Within GGA-PBEsol, SrIn<sub>2</sub>Al<sub>2</sub> [Imm2] is found to have a N(E) within ~0.2 eV of E<sub>F</sub> of 0.251 states/eV per atom. ZrHfC2 [R-3m] (on the lattice of ZrTaC2) was studied in optB86b-vdW, where its N(E) within ~0.2 eV of E<sub>F</sub> equals 0.144 states/eV per atom. CuGeO<sub>2</sub> [P4/nmm] was studied in GGA-PBE, where its N(E) within ~0.2 eV of E<sub>F</sub> equals 0.299 states/eV per atom. RuCoIrSi<sub>6</sub> [P3m1] was studied in r²SCAN, where its N(E) within ~0.2 eV of E<sub>F</sub> equals 0.333 states/eV per atom. NiAs-type chromium(II) telluride (+1% uniaxial deformation along [11-20]) was studied in SCAN, where its N(E) within ~0.2 eV of E<sub>F</sub> equals 0.348 states/eV per atom, its mean Fermi velocity ⟨v<sub>F</sub>⟩ equals 4.587 10⁵ m/s, its spin polarization near the Fermi level equals 99.99 % and its maximum site-projected spin moment equals 3.991 Bohr magnetons. In the lab, unstrained CrTe (NiAs type, P63/mmc) shows an ordered moment of 2.45 μB (for Cr). WMo<sub>2</sub>C<sub>3</sub> [P-6m2] (3 GPa) was studied in LDA, where its N(E) within ~0.2 eV of E<sub>F</sub> equals 0.191 states/eV per atom. Within GGA-PBE, ZnPb [Pm-3m] is found to have a N(E) within ~0.2 eV of E<sub>F</sub> of 0.480 states/eV per atom, a mean Fermi velocity ⟨v<sub>F</sub>⟩ of 11.98 10⁵ m/s, a shear modulus (VRH average) of 3.59 GPa, a Young's modulus (Voigt–Reuss–Hill average) of 10.47 GPa, an elastic modulus C<sub>11</sub> of 48.25 GPa and an elastic modulus C<sub>12</sub> of 40.00 GPa. Within GGA-PBEsol, Ta<sub>2</sub>MoRu<sub>3</sub>Si<sub>3</sub> [Amm2] (keeping the Zr<sub>2</sub>MoRu<sub>3</sub>Si<sub>3</sub> lattice) (remark: doubtful: the average over energy may be far from the value at the Fermi level itself, and can even change the other way) is found to have a N(E) within ~0.2 eV of E<sub>F</sub> of 0.731 states/eV per atom. InPbTe<sub>2</sub> [P4/mmm] was studied in LDA, where its N(E) within ~0.2 eV of E<sub>F</sub> equals 0.414 states/eV per atom and its mean Fermi velocity ⟨v<sub>F</sub>⟩ equals 5.583 10⁵ m/s. C15 MgCu<sub>2</sub> was studied in r²SCAN, where its N(E) within ~0.2 eV of E<sub>F</sub> equals 0.397 states/eV per atom. bct elemental tin [I4/mmm] ((110) in-plane biaxial strain of +1.2%) was studied in r²SCAN, where its N(E) within ~0.2 eV of E<sub>F</sub> equals 0.501 states/eV per atom, its mean Fermi velocity ⟨v<sub>F</sub>⟩ equals 16.06 10⁵ m/s and its ⟨σ<sub>∥</sub>⟩ (tension positive) equals 0.605 GPa. Within GGA-PBEsol, L12 Cu<sub>3</sub>Ag ((001) in-plane biaxial strain of +1%) is found to have a N(E) within ~0.2 eV of E<sub>F</sub> of 0.277 states/eV per atom, an E<sub>strain</sub> of 1.054 meV per atom and a ⟨σ<sub>∥</sub>⟩ (tension positive) of 1.242 GPa. VNb<sub>2</sub>GeSi<sub>5</sub> [I4mm] (6 GPa) was studied in r²SCAN, where its N(E) within ~0.2 eV of E<sub>F</sub> equals 0.315 states/eV per atom. Within GGA-PBE, Ge<sub>2</sub>Sn [Imm2] (remark: doubtful) is found to have a N(E) within ~0.2 eV of E<sub>F</sub> of 0.059 states/eV per atom. MoSnS<sub>4</sub> [Cmmm] (keeping the VSnS<sub>4</sub> lattice) was studied in r²SCAN, where its N(E) within ~0.2 eV of E<sub>F</sub> equals 0.356 states/eV per atom, its spin polarization near the Fermi level equals 43.90 % and its maximum site-projected spin moment equals 1.476 Bohr magnetons. Within GGA-PBEsol, PbZnSSe [P4/mmm] (at 6 GPa) is found to have a N(E) within ~0.2 eV of E<sub>F</sub> of 0.210 states/eV per atom and a mean Fermi velocity ⟨v<sub>F</sub>⟩ of 7.835 10⁵ m/s. Within GGA-PBEsol, SrBi2 [Cmcm] (on the lattice of CaBi2) (remark: doubtful) is found to have a N(E) within ~0.2 eV of E<sub>F</sub> of 0.374 states/eV per atom. YPt<sub>2</sub>Si<sub>2</sub> [I4/mmm] was studied in MS2, where its N(E) within ~0.2 eV of E<sub>F</sub> equals 0.581 states/eV per atom. ordered Sn<sub>0.9</sub>Si<sub>0.1</sub> [R3m] was studied in GGA-PBEsol (remark: doubtful), where its N(E) within ~0.2 eV of E<sub>F</sub> equals 0.076 states/eV per atom. O3-NaTiO2 [R-3m] (on the lattice of CuTiO2) was studied in PW91, where its N(E) within ~0.2 eV of E<sub>F</sub> equals 0.680 states/eV per atom and its mean Fermi velocity ⟨v<sub>F</sub>⟩ equals 2.241 10⁵ m/s. Within AM05, YCo<sub>3</sub>B<sub>2</sub> [P6/mmm] is found to have a N(E) within ~0.2 eV of E<sub>F</sub> of 0.558 states/eV per atom. Ti2Ni [I4/mcm] (on the lattice of Zr2Ni) was studied in GGA-PBEsol, where its N(E) within ~0.2 eV of E<sub>F</sub> equals 2.088 states/eV per atom. Within r²SCAN, AgZr<sub>2</sub> [I4/mmm] is found to have a N(E) within ~0.2 eV of E<sub>F</sub> of 0.540 states/eV per atom and a mean Fermi velocity ⟨v<sub>F</sub>⟩ of 4.341 10⁵ m/s. InCu<sub>3</sub>O<sub>2</sub> [R-3m] (7.5 GPa) was studied in LDA (VWN), where its N(E) within ~0.2 eV of E<sub>F</sub> equals 0.121 states/eV per atom. Within WC, bcc elemental lithium is found to have a N(E) within ~0.2 eV of E<sub>F</sub> of 0.478 states/eV per atom and a mean Fermi velocity ⟨v<sub>F</sub>⟩ of 8.418 10⁵ m/s. Within r²SCAN, L1₂-ordered Pt<sub>3</sub>Ag (remark: doubtful) is found to have a N(E) within ~0.2 eV of E<sub>F</sub> of 0.875 states/eV per atom. Within GGA-PBEsol, FeCoNi<sub>2</sub> [R-3m] (ε<sub>biax</sub> = -1.5% in the (0001) plane, all other strains zero) is found to have a N(E) within ~0.2 eV of E<sub>F</sub> of 1.004 states/eV per atom, a mean Fermi velocity ⟨v<sub>F</sub>⟩ of 3.206 10⁵ m/s, a spin polarization near the Fermi level of -60.98 %, a maximum site-projected spin moment of 2.329 Bohr magnetons, an E<sub>strain</sub> of 9.228 meV per atom and a ⟨σ<sub>∥</sub>⟩ (tension positive) of -8.691 GPa. Rh [Fm-3m] was studied in GGA-PBE, where its N(E) within ~0.2 eV of E<sub>F</sub> equals 1.389 states/eV per atom, its mean Fermi velocity ⟨v<sub>F</sub>⟩ equals 5.827 10⁵ m/s, its shear modulus (VRH average) equals 155.9 GPa, its Young's modulus (Voigt–Reuss–Hill average) equals 389.7 GPa, its elastic modulus C<sub>11</sub> equals 416.6 GPa and its elastic modulus C<sub>12</sub> equals 181.1 GPa. Measurements on it find a shear modulus of 153 GPa, a Young's modulus of 379 GPa (fcc, 293 K), a C11 of 412.6 GPa (single crystal, 300 K) and a C12 of 194 GPa (single crystal). Zr3Mo3GaSn [R3] was studied in r2SCAN+rVV10, where its N(E) within ~0.2 eV of E<sub>F</sub> equals 1.032 states/eV per atom. Within SCAN, LiAuCuAl [F-43m] (on the lattice of LiAuAgAl) is found to have a N(E) within ~0.2 eV of E<sub>F</sub> of 0.272 states/eV per atom and a mean Fermi velocity ⟨v<sub>F</sub>⟩ of 11.81 10⁵ m/s. Within r²SCAN, face-centered cubic gold (16 GPa) is found to have a N(E) within ~0.2 eV of E<sub>F</sub> of 0.256 states/eV per atom and a mean Fermi velocity ⟨v<sub>F</sub>⟩ of 14.64 10⁵ m/s. Within GGA-PBEsol, antifluorite diiridium phosphide is found to have a N(E) within ~0.2 eV of E<sub>F</sub> of 0.312 states/eV per atom, a mean Fermi velocity ⟨v<sub>F</sub>⟩ of 9.607 10⁵ m/s, a shear modulus (VRH average) of 104.5 GPa, a Young's modulus (Voigt–Reuss–Hill average) of 281.6 GPa, an elastic modulus C<sub>11</sub> of 632.5 GPa and an elastic modulus C<sub>12</sub> of 145.4 GPa.